Calculated properties

Hg4CdS5 (I-4m2, No. 119), under uniaxial strain of +3% in the [110] direction / LDA / average volume per atom: 25 Å^3/atom
Bi2Na2S3Se (Imm2, No. 44), under uniaxial strain of -1.2% in the [010] direction / PET-OMat-S (machine-learned potential) / average volume per atom: 25 Å^3/atom
AlNiF5 (C2/m, No. 12), (001) plane strained biaxially by +1.6% / CHGNet 0.3.0 (machine-learned potential) / average volume per atom: 12 Å^3/atom
In2YAlN4 (Pm) / PET-OMat-S (machine-learned potential) / average volume per atom: 15 Å^3/atom
LuAuH2F2 (R3m) / PET-MAD-S 1.6+D3(BJ) (machine-learned potential) / average volume per atom: 14 Å^3/atom
TiAl (R-3m) / EAM (force field) / average volume per atom: 17 Å^3/atom
Ti2ZrSSe5 (P3m1, No. 156) / PBE+D3(BJ) / average volume per atom: 21 Å^3/atom
TaScC2 (R-3m, No. 166) / r²SCAN / average volume per atom: 12 Å^3/atom
Hg3Mg5S4Se4 (R3m, No. 160) / PBE / average volume per atom: 26 Å^3/atom
fcc copper / PBE / average volume per atom: 12 Å^3/atom; vs measured: volume = 11.83 Å³/atom (diffraction)
Pt2In3Ga (P-4m2), at 4.5 GPa / PBE / average volume per atom: 21 Å^3/atom
IrTiO4 (Cmmm, No. 65), under uniaxial strain of -2% in the [001] direction / PBEsol / average volume per atom: 10 Å^3/atom